Calculations on MgMn4O8 (F-43m) with PBE yield a lattice constant a of 8.229 Å, a density of 4.435 g/cm³ and a mean distance to the nearest neighbour of 1.936 Å.
With PBE+U, we obtain for AgMn3O12V4 (#12) a lattice constant a of 10.53 Å, a lattice constant b of 7.518 Å, a lattice constant c of 7.472 Å and a β of the conventional cell of 134.4 °.
With PBEsol, we obtain for MoW2 (#164) a lattice constant a of 4.451 Å, a lattice constant c of 2.724 Å, a density of 16.47 g/cm³, a mean distance to the nearest neighbour of 2.724 Å, a shortest distance from Mo to its first shell of neighbours of 2.724 Å and a longest distance from Mo to its first shell of neighbours of 2.724 Å.
Calculations on W2MoGe3Si3 (Cm) (+0.75% biaxial strain in the (001) plane) with PBE yield a lattice constant a of 12.42 Å, a lattice constant b of 4.682 Å, a lattice constant c of 4.641 Å, a density of 9.602 g/cm³, a mean distance to the nearest neighbour of 2.631 Å and a shortest distance from Si to its first shell of neighbours of 2.587 Å.
With PBEsol, we obtain for ordered Na0.75Li0.25I (#215) a lattice constant a of 6.876 Å, a density of 2.981 g/cm³ and a mean distance to the nearest neighbour of 2.875 Å.
Calculations on ordered NbAs0.375P0.625 (#8) with r2SCAN yield a lattice constant a of 12.05 Å, a lattice constant b of 3.376 Å, a lattice constant c of 13.57 Å, a density of 7.035 g/cm³, a mean distance to the nearest neighbour of 2.554 Å and a β of the conventional cell of 106.3 °.
With PBE, we obtain for F10FeGa2Mn (#12) (-1.5% (001) biaxial strain) a lattice constant a of 9.916 Å, a lattice constant b of 3.731 Å, a lattice constant c of 10.22 Å, a density of 3.930 g/cm³, a mean distance to the nearest neighbour of 1.910 Å and a shortest distance from Fe to its first shell of neighbours of 1.922 Å.
With PBEsol, we obtain for Co3Fe3Ni2 (#47) (external pressure of 4 GPa) a lattice constant a of 3.425 Å, a lattice constant b of 3.474 Å, a lattice constant c of 7.041 Å, a density of 9.151 g/cm³, a mean distance to the nearest neighbour of 2.437 Å and a shortest distance from Fe to its first shell of neighbours of 2.433 Å.
Calculations on H3O3Y (#173) with PBEsol yield a lattice constant a of 6.192 Å, a lattice constant c of 3.501 Å, a density of 3.997 g/cm³ and a mean distance to the nearest neighbour of 1.178 Å. Measurements on H3O3Y (hexagonal, P63/m) find a density of 3.81 g/cm³.
Calculations on Hf6Ni16Sn6Ge (Fm-3m) with PBE yield a lattice constant a of 12.04 Å.
Calculations on PtSiTi (#62) with PBEsol yield a lattice constant a of 6.299 Å, a lattice constant b of 3.780 Å, a lattice constant c of 7.327 Å, a density of 10.32 g/cm³, a mean distance to the nearest neighbour of 2.462 Å and a shortest distance from Pt to its first shell of neighbours of 2.381 Å. Measurements on it find a = 6.335, b = 3.801, c = 7.336 Å (powder XRD, on the paper's own axes).
Calculations on CuGaCl4 (Cmmm) (at 6 GPa) with PBEsol yield a lattice constant a of 7.735 Å, a lattice constant b of 8.160 Å, a lattice constant c of 3.498 Å, a density of 4.138 g/cm³ and a mean distance to the nearest neighbour of 2.340 Å.
With r2SCAN, we obtain for LaLuNbO8Ta (#3) (-1% (010) biaxial strain) a lattice constant a of 5.127 Å, a lattice constant b of 5.641 Å, a lattice constant c of 5.318 Å, a density of 7.772 g/cm³, a mean distance to the nearest neighbour of 1.978 Å and a shortest distance from Nb to its first shell of neighbours of 1.860 Å.
Calculations on NbRu4Ta2W (#99) (external pressure of 4 GPa) with r2SCAN yield a lattice constant a of 2.979 Å, a lattice constant c of 13.89 Å, a density of 14.04 g/cm³, a mean distance to the nearest neighbour of 2.688 Å, a shortest distance from W to its first shell of neighbours of 2.632 Å and a longest distance from W to its first shell of neighbours of 2.979 Å.
With PBEsol, we obtain for SrZn2Sb2 (P-3m1) a lattice constant a of 4.481 Å, a lattice constant c of 7.609 Å, a density of 5.797 g/cm³, a mean distance to the nearest neighbour of 2.810 Å, a shortest distance from Sr to its first shell of neighbours of 3.304 Å and a longest distance from Sr to its first shell of neighbours of 3.304 Å. As measured, it has a = 4.5, c = 7.716 Å (polycrystal, powder X-ray diffraction).
Calculations on CdZnNb2S7 (C2) with PBEsol yield a lattice constant a of 7.463 Å, a lattice constant b of 10.76 Å, a lattice constant c of 6.408 Å, a density of 3.835 g/cm³, a mean distance to the nearest neighbour of 2.289 Å and a β of the conventional cell of 98.35 °.
Calculations on HfS7SeSn3 (#6) (-1% [100] uniaxial strain) with PBE+D3(BJ) yield a lattice constant a of 6.320 Å, a lattice constant b of 3.666 Å, a lattice constant c of 11.75 Å, a density of 5.111 g/cm³, a mean distance to the nearest neighbour of 2.567 Å and a shortest distance from S to its first shell of neighbours of 2.506 Å.
With PBE+D3(BJ), we obtain for In4S2SeTe (#156) (+1.5% (0001) biaxial strain) a lattice constant a of 4.099 Å, a lattice constant c of 16.45 Å, a density of 5.065 g/cm³, a mean distance to the nearest neighbour of 2.665 Å, a shortest distance from S to its first shell of neighbours of 2.592 Å and a longest distance from S to its first shell of neighbours of 2.594 Å.
With PBEsol, we obtain for delta-NW a lattice constant a of 2.847 Å, a lattice constant c of 2.878 Å, a density of 16.26 g/cm³ and a mean distance to the nearest neighbour of 2.185 Å. In experiments on NW (P-6m2), a = 2.9 Å (hP2) and the density is 15940 kg/m³ (hexagonal).
Calculations on As2CaGaLi (#156) (-2.4% (0001) biaxial strain) with PBEsol yield a lattice constant a of 4.058 Å, a lattice constant c of 7.042 Å, a density of 4.408 g/cm³, a mean distance to the nearest neighbour of 2.540 Å, a shortest distance from Ca to its first shell of neighbours of 2.844 Å and a longest distance from Ca to its first shell of neighbours of 3.337 Å.
Calculations on lisitsynite (BKO6Si2) (external pressure of 3 GPa) with r2SCAN yield a lattice constant a of 4.625 Å, a lattice constant b of 9.811 Å, a lattice constant c of 10.32 Å, a density of 2.866 g/cm³, a mean distance to the nearest neighbour of 1.638 Å and a shortest distance from K to its first shell of neighbours of 2.615 Å. In experiments on BKO6Si2 (P212121), a = 4.704, b = 9.963, c = 10.435 Å (diffraction, on the paper's own axes).
With r2SCAN+D3(BJ), we obtain for NbS4Ti (#187) a lattice constant a of 3.332 Å, a lattice constant c of 12.09 Å, a density of 3.845 g/cm³, a mean distance to the nearest neighbour of 2.453 Å, a shortest distance from Ti to its first shell of neighbours of 2.434 Å and a longest distance from Ti to its first shell of neighbours of 2.434 Å.
Calculations on Al8Ba2Ca3Fe (#160) with PBE yield a lattice constant a of 5.760 Å and a lattice constant c of 35.31 Å.
With PBEsol, we obtain for fcc Rh (external pressure of 10 GPa) a lattice constant a of 3.740 Å, a density of 13.06 g/cm³, a mean distance to the nearest neighbour of 2.645 Å, a shortest distance from Rh to its first shell of neighbours of 2.645 Å, a longest distance from Rh to its first shell of neighbours of 2.645 Å and a change in volume of -3.070 %. Experiment gives Rh (cubic, Fm-3m) at ambient pressure a density of 12.4 g/cm³. Experiment gives Rh (fcc, Fm-3m) at ambient pressure a = 3.805 Å.